SrMg2Pd (space group Cmcm) was studied in r2SCAN, where its phonon cutoff frequency equals 255 1/cm, its mean phonon frequency equals 142 1/cm, its θ_D (from mean phonon frequency) equals 272 K, its largest gap in the phonon spectrum equals 29 1/cm, its zero-point vibrational energy equals 26.4 meV/atom and its specific heat at constant volume at 298 K equals 0.393 J g⁻¹ K⁻¹.

Rb2In3 (space group I4/mmm) was studied in r2SCAN (remark: may be too low, without LO-TO splitting), where its phonon cutoff frequency equals 201 1/cm.

Sc4GeTe4 (space group C2/m) was studied in r2SCAN+rVV10 (remark: may be too low, without LO-TO splitting), where its phonon cutoff frequency equals 268 1/cm.

Within r2SCAN+U+rVV10, Tl2Mn(SO4)2·6H2O (space group P21/c) is found to have a phonon cutoff frequency of 3515 1/cm, a highest zone-center longitudinal optical phonon frequency of 3515 1/cm, a mean phonon frequency of 905 1/cm, a θ_D (from mean phonon frequency) of 1737 K, a largest gap in the phonon spectrum of 1577 1/cm and a zero-point vibrational energy of 168.4 meV/atom.

Within r2SCAN+rVV10, AgPSe3 (space group C2/m) is found to have a phonon cutoff frequency of 474 1/cm, a mean phonon frequency of 163 1/cm, a θ_D (from mean phonon frequency) of 313 K, a largest gap in the phonon spectrum of 70 1/cm, a zero-point vibrational energy of 30.3 meV/atom and a specific heat at constant volume at 298 K of 0.307 J g⁻¹ K⁻¹.

Cs3Cu2Br5 (space group Pnma) was studied in r2SCAN+rVV10, where its phonon cutoff frequency equals 238 1/cm, its mean phonon frequency equals 83 1/cm, its θ_D (from mean phonon frequency) equals 159 K, its largest gap in the phonon spectrum equals 56 1/cm, its zero-point vibrational energy equals 15.5 meV/atom and its specific heat at constant volume at 298 K equals 0.264 J g⁻¹ K⁻¹.

Within r2SCAN, YPt2In (space group P63/mmc) is found to have a phonon cutoff frequency of 185 1/cm, a mean phonon frequency of 113 1/cm, a θ_D (from mean phonon frequency) of 216 K, a largest gap in the phonon spectrum of 20 1/cm, a zero-point vibrational energy of 20.9 meV/atom and a specific heat at constant volume at 298 K of 0.163 J g⁻¹ K⁻¹.

C8H6O6Pb (space group P-1) was studied in r2SCAN+rVV10, where its phonon cutoff frequency equals 3388 1/cm, its highest zone-center longitudinal optical phonon frequency equals 3388 1/cm, its mean phonon frequency equals 961 1/cm, its θ_D (from mean phonon frequency) equals 1844 K, its largest gap in the phonon spectrum equals 1291 1/cm and its zero-point vibrational energy equals 178.8 meV/atom.

C40 TiSi2 was studied in r2SCAN, where its phonon cutoff frequency equals 427 1/cm, its mean phonon frequency equals 275 1/cm, its θ_D (from mean phonon frequency) equals 527 K, its largest gap in the phonon spectrum equals 0 1/cm, its zero-point vibrational energy equals 51.1 meV/atom and its specific heat at constant volume at 298 K equals 0.619 J g⁻¹ K⁻¹. Measurements on TiSi2 (Fddd) find a Debye temperature of 727 K (single crystal, from elastic constants, Hill average of Nakamura's measured single-crystal elastic constants).

CaH4C4O6 (space group C2221) was studied in r2SCAN, where its phonon cutoff frequency equals 3321 1/cm, its highest zone-center longitudinal optical phonon frequency equals 3321 1/cm, its mean phonon frequency equals 922 1/cm, its θ_D (from mean phonon frequency) equals 1769 K, its largest gap in the phonon spectrum equals 1346 1/cm and its zero-point vibrational energy equals 171.5 meV/atom.

Na2Cu(OH)4 (space group Pna2_1) was studied in r2SCAN, where its phonon cutoff frequency equals 3786 1/cm, its highest zone-center longitudinal optical phonon frequency equals 3786 1/cm, its mean phonon frequency equals 793 1/cm, its θ_D (from mean phonon frequency) equals 1520 K, its largest gap in the phonon spectrum equals 2572 1/cm and its zero-point vibrational energy equals 147.4 meV/atom.

ZrMoP (space group P-62m) was studied in r2SCAN, where its phonon cutoff frequency equals 435 1/cm, its mean phonon frequency equals 237 1/cm, its θ_D (from mean phonon frequency) equals 455 K, its largest gap in the phonon spectrum equals 30 1/cm, its zero-point vibrational energy equals 44.2 meV/atom and its specific heat at constant volume at 298 K equals 0.305 J g⁻¹ K⁻¹.

Within r2SCAN, KAs4O6(N3) (space group P6/mmm) is found to have a phonon cutoff frequency of 2153 1/cm, a highest zone-center longitudinal optical phonon frequency of 2153 1/cm, a mean phonon frequency of 395 1/cm, a θ_D (from mean phonon frequency) of 758 K, a largest gap in the phonon spectrum of 690 1/cm and a zero-point vibrational energy of 73.4 meV/atom.

Sm3GaO6 (space group Cmc21) was studied in r2SCAN, where its phonon cutoff frequency equals 670 1/cm, its highest zone-center longitudinal optical phonon frequency equals 668 1/cm, its mean phonon frequency equals 317 1/cm, its θ_D (from mean phonon frequency) equals 607 K, its largest gap in the phonon spectrum equals 34 1/cm and its zero-point vibrational energy equals 58.9 meV/atom.

Within r2SCAN, huntite-type DyAl3(BO3)4 is found to have a phonon cutoff frequency of 1468 1/cm, a highest zone-center longitudinal optical phonon frequency of 1468 1/cm, a mean phonon frequency of 585 1/cm, a θ_D (from mean phonon frequency) of 1123 K, a largest gap in the phonon spectrum of 199 1/cm and a zero-point vibrational energy of 108.9 meV/atom.

ScCrO4 (space group Fddd) was studied in r2SCAN+U (remark: may be too low, without LO-TO splitting), where its phonon cutoff frequency equals 957 1/cm.

Within r2SCAN, CaNb2O3(PO4)2 (space group C2/c) is found to have a phonon cutoff frequency of 1196 1/cm, a highest zone-center longitudinal optical phonon frequency of 1196 1/cm, a mean phonon frequency of 457 1/cm, a θ_D (from mean phonon frequency) of 877 K, a largest gap in the phonon spectrum of 47 1/cm and a zero-point vibrational energy of 85.0 meV/atom.

double perovskite Sr2YOsO6 was studied in r2SCAN, where its phonon cutoff frequency equals 784 1/cm, its mean phonon frequency equals 307 1/cm, its θ_D (from mean phonon frequency) equals 589 K, its largest gap in the phonon spectrum equals 113 1/cm, its zero-point vibrational energy equals 57.1 meV/atom and its specific heat at constant volume at 298 K equals 0.367 J g⁻¹ K⁻¹.

Ca2Al2SiO7 (space group P21) was studied in r2SCAN, where its phonon cutoff frequency equals 1060 1/cm, its highest zone-center longitudinal optical phonon frequency equals 1060 1/cm, its mean phonon frequency equals 447 1/cm, its θ_D (from mean phonon frequency) equals 857 K, its largest gap in the phonon spectrum equals 71 1/cm and its zero-point vibrational energy equals 83.1 meV/atom.

Within r2SCAN, RbIO2F2 (space group Pca2_1) is found to have a phonon cutoff frequency of 858 1/cm, a highest zone-center longitudinal optical phonon frequency of 858 1/cm, a mean phonon frequency of 257 1/cm, a θ_D (from mean phonon frequency) of 494 K, a largest gap in the phonon spectrum of 256 1/cm and a zero-point vibrational energy of 47.9 meV/atom.

Within r2SCAN, ScTaSbO6 (space group P4_2nm) (remark: has imaginary modes; may be too low, without LO-TO splitting) is found to have a phonon cutoff frequency of 766 1/cm.

Within r2SCAN+rVV10, Ba2MnTe3 (space group Pnma) is found to have a phonon cutoff frequency of 200 1/cm, a mean phonon frequency of 97 1/cm, a θ_D (from mean phonon frequency) of 186 K, a largest gap in the phonon spectrum of 35 1/cm, a zero-point vibrational energy of 18.0 meV/atom and a specific heat at constant volume at 298 K of 0.206 J g⁻¹ K⁻¹.

Within r2SCAN+U, BiMnO(AsO4) (space group P-1) is found to have a phonon cutoff frequency of 862 1/cm, a highest zone-center longitudinal optical phonon frequency of 862 1/cm, a mean phonon frequency of 347 1/cm, a θ_D (from mean phonon frequency) of 665 K, a largest gap in the phonon spectrum of 166 1/cm and a zero-point vibrational energy of 64.5 meV/atom.

Within r2SCAN, AgSb2O6 (space group C2/m) (remark: has imaginary modes; may be too low, without LO-TO splitting) is found to have a phonon cutoff frequency of 676 1/cm.